Computed values

According to r2SCAN meta-GGA, HfNbCu in P4/nmm has a resistivity from phonons at 300 K (in the basal plane) of 20.77 μΩ cm, a resistivity from phonons at 300 K (along c) of 55.74 μΩ cm, an electron-phonon coupling constant λ of 0.687 and an electrons' mean free path at 300 K of 3.725 nm.
At the r2SCAN meta-GGA level, Al2LaSiSn in P3m1 shows a resistivity from phonons at 300 K (in the basal plane) of 26.72 μΩ cm, a resistivity from phonons at 300 K (along c) of 251.1 μΩ cm, an electron-phonon coupling constant λ of 0.512 and an electrons' mean free path at 300 K of 5.615 nm.
According to r2SCAN meta-GGA, GaPdRuTi in I-4m2 has a resistivity from phonons at 300 K (in the basal plane) of 159.0 μΩ cm, a resistivity from phonons at 300 K (along c) of 9.066 μΩ cm, an electron-phonon coupling constant λ of 0.318 and an electrons' mean free path at 300 K of 7.682 nm.
According to DFT (PBEsol), ScIn2 in P6/mmm has a resistivity from phonons at 300 K (in the basal plane) of 40.39 μΩ cm, a resistivity from phonons at 300 K (along c) of 22.26 μΩ cm, an electron-phonon coupling constant λ of 0.458 and an electrons' mean free path at 300 K of 5.944 nm.
According to r2SCAN meta-GGA, RhSi2V5 in P-4m2 has a resistivity from phonons at 300 K (in the basal plane) of 44.68 μΩ cm, a resistivity from phonons at 300 K (along c) of 40.87 μΩ cm, an electron-phonon coupling constant λ of 0.590 and an electrons' mean free path at 300 K of 2.755 nm.
According to r2SCAN meta-GGA, CuHfSc in I4mm (remark: doubtful) has a resistivity from phonons at 300 K (in the basal plane) of 118.1 μΩ cm, a resistivity from phonons at 300 K (along c) of 289.7 μΩ cm, an electron-phonon coupling constant λ of 1.613 and an electrons' mean free path at 300 K of 0.822 nm.
According to r2SCAN meta-GGA, B2HfNi2 in I4/mmm has a resistivity from phonons at 300 K (in the basal plane) of 20.49 μΩ cm, a resistivity from phonons at 300 K (along c) of 7.754 μΩ cm, an electron-phonon coupling constant λ of 0.304 and an electrons' mean free path at 300 K of 9.257 nm.
According to r2SCAN meta-GGA, Pd2Ta3 in I4/mmm has a resistivity from phonons at 300 K (in the basal plane) of 15.72 μΩ cm, a resistivity from phonons at 300 K (along c) of 42.10 μΩ cm, an electron-phonon coupling constant λ of 0.497 and an electrons' mean free path at 300 K of 5.832 nm.
At the r2SCAN meta-GGA level, rutile IrO2 (uniaxial strain ε = +3% along [001]) shows a resistivity from phonons at 300 K (in the basal plane) of 7.659 μΩ cm, a resistivity from phonons at 300 K (along c) of 12.11 μΩ cm, an electron-phonon coupling constant λ of 0.163 and an electrons' mean free path at 300 K of 15.32 nm. Experiment gives unstrained IrO2 (rutile, P42/mnm) a resistivity of 28 μΩ cm (single crystal, in the basal plane, 300 K, resistivity) and a resistivity of 49 μΩ cm (single crystal, along c, 300 K, resistivity).
According to DFT (PBEsol), AuRu2Sc3 in P4/mmm (remark: doubtful) has a resistivity from phonons at 300 K (in the basal plane) of 9.285 μΩ cm.
According to r2SCAN meta-GGA, MgLa2Zn3Al4 in P-4m2 has a resistivity from phonons at 300 K (in the basal plane) of 17.86 μΩ cm, a resistivity from phonons at 300 K (along c) of 32.32 μΩ cm, an electron-phonon coupling constant λ of 0.322 and an electrons' mean free path at 300 K of 9.748 nm.
At the r2SCAN meta-GGA level, AuMgPtSc in P4mm shows a resistivity from phonons at 300 K (in the basal plane) of 15.24 μΩ cm, a resistivity from phonons at 300 K (along c) of 16.07 μΩ cm, an electron-phonon coupling constant λ of 0.540 and an electrons' mean free path at 300 K of 6.930 nm.
At the r2SCAN meta-GGA level, Ti2WCu in P4/mmm shows a resistivity from phonons at 300 K (in the basal plane) of 31.03 μΩ cm, a resistivity from phonons at 300 K (along c) of 31.21 μΩ cm, an electron-phonon coupling constant λ of 0.638 and an electrons' mean free path at 300 K of 3.121 nm.
At the r2SCAN meta-GGA level, C2InSnTi4 in P-6m2 (fixed Ti4InAlC2 cell) shows a resistivity from phonons at 300 K (in the basal plane) of 13.09 μΩ cm, a resistivity from phonons at 300 K (along c) of 39.62 μΩ cm, an electron-phonon coupling constant λ of 0.210 and an electrons' mean free path at 300 K of 10.86 nm.
According to r2SCAN meta-GGA, Ca2LaLu in P4mm (remark: doubtful) has a resistivity from phonons at 300 K (in the basal plane) of 116.2 μΩ cm, a resistivity from phonons at 300 K (along c) of 119.2 μΩ cm, an electron-phonon coupling constant λ of 0.365 and an electrons' mean free path at 300 K of 3.549 nm.
According to r2SCAN meta-GGA, SrPd2P2 in I4/mmm has a resistivity from phonons at 300 K (in the basal plane) of 36.40 μΩ cm, a resistivity from phonons at 300 K (along c) of 13.84 μΩ cm, an electron-phonon coupling constant λ of 0.527 and an electrons' mean free path at 300 K of 6.514 nm. When it is measured, the electron–phonon coupling constant is 0.42 (single crystal, by McMillan's formula).